DFT results

monoclinic Cd₄BeSe₂Te₃ [Cm], -1% uniaxial strain parallel to [001]; r²SCAN; volume per atom 30 Å^3/atom
monoclinic WNiO₄, ↑↓↑↓ spin stacking of (001) planes; r²SCAN; volume per atom 11 Å^3/atom; vs measured: WNiO4 (P2/c): volume = 10.65 Å³/atom (diffraction)
trigonal HfGeSi₂O₈ [P3m1]; r²SCAN; volume per atom 21 Å^3/atom
orthorhombic Al₃GaTi₄ [Cmmm]; PET-OMAD-S (machine-learned potential); volume per atom 16 Å^3/atom
orthorhombic BiCuSCl₂ [Cmcm], -2% uniaxial strain parallel to [010]; MACE-MPA-0 (machine-learned potential); volume per atom 23 Å^3/atom; vs measured: unstrained BiCuSCl2 (Cmcm): volume = 21.81 Å³/atom (diffraction)
quartz-type GeO₂; PBE; volume per atom 14 Å^3/atom; vs measured: volume = 13.54 Å³/atom (298 K, diffraction)
triclinic In₃AlSc₂N₆ [P1], pressure: 7.5 GPa; SevenNet-0 (machine-learned potential); volume per atom 14 Å^3/atom
hexagonal Ni2In [P63/mmc], at 8 GPa; PET-OMAD-S (machine-learned potential); volume per atom 13 Å^3/atom; vs measured: Ni2In (P63/mmc) at ambient pressure: volume = 13.56 Å³/atom (diffraction)
alpha-MgH₂ [P4₂/mnm]; PBEsol; volume per atom 10 Å^3/atom; vs measured: volume = 10.27 Å³/atom (diffraction)
rhombohedral GaP [R3̄m]; PET-OMAD-S (machine-learned potential); volume per atom 20 Å^3/atom; vs measured: GaP (F-43m): volume = 20.24 Å³/atom (diffraction)
hexagonal Pd₉Fe [P6̄m2]; PBE; volume per atom 15 Å^3/atom
InAgZr2O6 [I-42m]; PBE; volume per atom 13 Å^3/atom